hexagonal tungsten trioxide [P6/mmm, hexagonal] was studied in PBEsol, where its volume equals 15 A^3/atom. Experimentally, WO3 (P6/mmm) has a volume of 14.99 Å³/atom (diffraction).